Simulation summary

In the lab, GaP (P63mc) shows a band gap of 2.19 eV (nanostructure, film, 10 K, photoluminescence excitation). A (112̄0) slab of hexagonal gallium phosphide (7.7 Å thick) was studied in GLLB-SC, where its computed lowest direct bandgap equals 3.053 eV.